Benchmark for cubic pyrochlore Ca2Nb2O7

Lattice constant a. In the lab it is 10.34 Å (diffraction). Calculations give 10.4 Å with PBEsol, 10.41 Å with HSE06 and 10.44 Å with r2SCAN.

Volume. Measurements give 12.56 Å³/atom (diffraction). Calculations give 12.83 Å³/atom with HSE06, 12.81 Å³/atom with r2SCAN+rVV10, 12.91 Å³/atom with r2SCAN, 12.8 Å³/atom with PBEsol and 13.29 Å³/atom with MACE-MPA-0+D3(BJ) (machine-learned potential).